Task: estimate the MACE-MPA-0 (machine-learned potential) result for tetragonal MnCu4Hg5 (space group P4/mmm) (biaxially strained by +2.4% in the (001) plane, cell otherwise fixed).
Answer: energy relative to the unstrained cell 10.07 meV/atom and mean in-plane stress, positive in tension 3.640 GPa

Q: What does HSE06@PBE give for rhombohedral TlInB2O6 (space group R-3) (biaxially strained by -3% in the (11-20) plane, cell otherwise fixed)?
A: The theoretical band gap is 3.65 eV.

Q: What does hybrid DFT (HSE06) give for TiMoSe4 (space group P2/m)?
A: The density of states within about 0.2 eV of the Fermi level is 0.267 states/eV per atom.

Q: What does DFT-PBEsol give for tetragonal Pt2RhAl3 (space group P4/mmm)?
A: The lowest optical phonon at the zone centre (negative if imaginary) is 52.97 cm⁻¹.

Task: estimate the DFT-PBEsol result for ZrPtSi (space group Pnma) (-1% uniaxial strain along [001]).
Answer: volume 16.0 Å³ per atom
Measurements on unstrained ZrPtSi (Pnma) find a volume of 16.17 Å³/atom (295 K, diffraction).

Task: estimate the MACE-MPA-0 (machine-learned potential) result for Ti7AlN2 (space group Fm-3m) (remark: without LO-TO splitting).
Answer: highest zone-center phonon 539 cm⁻¹

Q: What does HISS give for o-MAX TiMo2AlC2 (remark: without LO-TO splitting)?
A: The highest zone-center phonon is 783 cm⁻¹.
In experiments on TiMo2AlC2 (P63/mmc), the highest zone-centre phonon is 704.2 cm⁻¹ (powder, Raman).

Q: What does r2SCAN+SOC give for rhombohedral V2WCr2 (space group R-3m)?
A: The theoretical band gap is 0.00 eV.

Q: What does PET-OMat-S (machine-learned potential) give for CaCePd2As2 (space group Pmma) (-0.8% uniaxial strain along [001])?
A: The volume is 21.3 Å³ per atom.

Task: estimate the SevenNet-0 (machine-learned potential) result for monoclinic Ag4Zn2TiGeS8 (space group C2).
Answer: bulk modulus 51 GPa

Q: What does DFT (r2SCAN) give for rhombohedral Zr2RuCo (space group R-3m) (remark: not the ground state)?
A: The theoretical band gap is 0.00 eV.

Q: What does DFT (LDA) give for zinc-blende gallium antimonide (space group F-43m)?
A: The Vickers hardness (empirical estimate) is 4.936 GPa, the longitudinal speed of sound in a polycrystal is 4.155 km/s, the transverse speed of sound in a polycrystal is 2.384 km/s and the elastic Debye temperature is 260.8 K.
As measured, it has a hardness of 450 kgf/mm² (zincblende), a longitudinal speed of sound of 4.3 km/s, a transverse speed of sound of 2.52 km/s and a Debye temperature of 274 K (zincblende, 200 K, calorimetric).